DFT results

We ran r²SCAN+rVV10 on ScGeBi3Se7 in No. 156 and found that its density is 6.665 g/cm³, its mean distance to the nearest neighbour is 2.800 Å, its lattice constant a is 4.052 Å, its lattice constant c is 22.73 Å and its mean distance from the Se site to its first shell of neighbours is 2.892 Å.
When SnGe in No. 186 is calculated with GGA-PBEsol, the density is 5.585 g/cm³, the mean distance to the nearest neighbour is 2.640 Å, the lattice constant a is 4.306 Å, the lattice constant c is 7.084 Å and the shortest distance from Sn to another atom is 2.640 Å.
We ran GGA-PBEsol on Mg4ZrSnO8 in No. 216 and found that its density is 4.538 g/cm³, its mean distance to the nearest neighbour is 2.006 Å, its lattice constant a is 8.604 Å and its mean distance from the Zr site to its 4 nearest neighbours is 1.974 Å.
We ran DFT-LDA on GeSn5N8 in No. 6 and found that its density is 6.034 g/cm³, its mean distance to the nearest neighbour is 1.964 Å, its lattice constant a is 8.509 Å, its lattice constant b is 3.347 Å, its lattice constant c is 8.620 Å and its β of the conventional cell is 119.3 °.
We ran GGA-PBE on Ti3SiO8 in No. 10 and found that its density is 4.142 g/cm³, its mean distance to the nearest neighbour is 1.878 Å, its lattice constant a is 4.540 Å, its lattice constant b is 2.895 Å, its lattice constant c is 9.142 Å and its β of the conventional cell is 90.61 °.
We ran GGA-PBEsol on Ga2PAs in No. 216 and found that its density is 4.771 g/cm³, its mean distance to the nearest neighbour is 2.384 Å and its lattice constant a is 11.10 Å.
When AlBAs2 in No. 156 is calculated with r²SCAN, the density is 4.277 g/cm³, the mean distance to the nearest neighbour is 2.201 Å, the lattice constant a is 3.677 Å and the lattice constant c is 18.67 Å.
We ran GGA-PBEsol on Zn3Ga2O6 in No. 160 and found that its density is 5.857 g/cm³, its mean distance to the nearest neighbour is 1.953 Å, its lattice constant a is 3.195 Å, its lattice constant c is 41.53 Å and its mean distance from the Ga site to its first shell of neighbours is 1.999 Å.
When Ta6GeSi in No. 200 (biaxially strained by -0.5% in the (110) plane) is calculated with GGA-PBEsol, the density is 15.01 g/cm³, the mean distance to the nearest neighbour is 2.596 Å, the shortest distance from Ge to its first shell of neighbours is 2.841 Å, the longest distance from Ge to its first shell of neighbours is 2.860 Å and the strain normal to the (110) plane is 0.482 %.
We ran GGA-PBEsol on corundum-type In2O3 in R-3c and found that its density is 7.209 g/cm³, its mean distance to the nearest neighbour is 2.133 Å, its lattice constant a is 5.518 Å, its lattice constant c is 14.55 Å and its shortest distance from In to another atom is 2.133 Å. In the lab, it shows a density of 7.311 g/cm³ (hexagonal) and a = 5.487, c = 14.51 Å (diffraction).
When WO3 in Pm-3m (+1% biaxial strain in the (110) plane) is calculated with GGA-PBEsol, the density is 6.887 g/cm³, the mean distance to the nearest neighbour is 1.911 Å, the shortest distance from W to its first shell of neighbours is 1.906 Å, the longest distance from W to its first shell of neighbours is 1.923 Å and the strain normal to the (110) plane is -0.772 %. When unstrained WO3 (P21/c) is measured, the density is 7.16 g/cm³.
We ran PBE+D3(BJ) on InP in No. 129 and found that its density is 5.676 g/cm³, its mean distance to the nearest neighbour is 2.684 Å, its lattice constant a is 4.521 Å, its lattice constant c is 4.174 Å and its mean distance from the P site to its 4 nearest neighbours is 2.684 Å. When InP (F-43m) is measured, the density is 4.8 g/cm³ (given as specific gravity).